Computed values

potassium manganese telluride K₂MnTe₂ (space group Ibam) / r2SCAN / volume: 36 Å3/atom; vs measured: volume = 36.25 Å³/atom (diffraction)
Co₄MnSiB₂ (space group I4/mcm) / r2SCAN / volume: 10 Å3/atom